VNbO4 (space group P-421m), on the lattice of TaNbO4 by DFT (PBEsol) => magnetic moment 0.3 μB/atom
PtNiSi2 (space group Pmn21), +0.8% biaxial strain in the (100) plane by SevenNet-l3i5 (machine-learned potential) => ΔE vs. the undeformed cell 0.725 meV atom⁻¹, average in-plane stress (tensile positive) 1.052 GPa
ordered WSe₁.₅S₀.₅, 2D slab, -2% in-plane biaxial strain by DFT (PBE) => theoretical Eg^dir 1.619 eV
RuCoInAl (space group P4mm) by optB88-vdW => theoretical electronic band gap 0.0 eV
Ge₂Ga₂O₅ (space group P3̄m1), at 1.5 gigapascals by rev-vdW-DF2 => lattice parameter a 3.093 Å, unit cell dimension c 12.66 Å, D_calc 5.774 g cm⁻³, mean NN distance 2.126 Å, shortest center-to-vertex distance in the O coordination polyhedron 1.917 Å, distance from oxygen to the furthest atom in its first coordination sphere 2.336 Å
HfPtSe₄ (space group P2/m) by MACE-MPA-0+D3(BJ) (machine-learned potential) (remark: without LO-TO splitting) => highest Γ-point phonon frequency 206 cm^-1
CsLiPb₂Br₆ (space group P4/mmm) by HSE06@PBE => theoretical electronic band gap 2.2 eV
tetragonal YOCl, -1.5% (001) biaxial strain by GW (G0W0@PBEsol) => theoretical electronic band gap 6.6 eV
Sn₄GeS₃Te₂ (space group R3m), +0.5% (0001) biaxial strain by DFT (PBE) => lattice strain Δd/d0 of the (0001) planes -0.636 %
ordered Sn₀.₂₅Si₀.₇₅C (space group P3m1), +2% (0001) biaxial strain by vdW-DF-cx => ΔE vs. the undeformed cell 14.06 meV atom⁻¹, average in-plane stress (tensile positive) 8.908 GPa
Nb2Mo3 (space group I4/mmm) by PET-MAD-S 1.6 (machine-learned potential) => bulk modulus B0 151 GPa
delta-Ni₅Ga₃ by DFT (PBE) => lattice parameter a 6.777 Å, b 7.551 Å, unit cell dimension c 3.751 Å, D_calc 8.696 g cm⁻³, mean NN distance 2.474 Å, shortest center-to-vertex distance in the Ga coordination polyhedron 2.415 Å; vs experiment: a = 6.72, b = 7.53, c = 3.77 Å (diffraction, on the paper's own axes)
Fe₃Si (space group Fm3̄m) by DFT (PBE) => magnetic moment 1.2 μB/atom; vs experiment: saturation moment per atom = 1.2 μB (saturation magnetization)
AuCu2AsS4 (space group P-42m) by PBEsol+D3 => DOS within ~0.2 eV of EF 0.472 states/eV per atom
Ta₄C₅ (space group I4/m), +2% (001) biaxial strain by DFT (PBE) => lattice parameter a 7.191 Å, unit cell dimension c 4.351 Å, D_calc 11.57 g cm⁻³, mean NN distance 2.185 Å, shortest center-to-vertex distance in the C coordination polyhedron 2.182 Å, distance from carbon to the furthest atom in its first coordination sphere 2.385 Å
Zr₃SiO₈ (space group Amm2), at the lattice parameters of Zr₃TiO₈ by DFT (PBEsol) (remark: doubtful) => me* 1.15 m0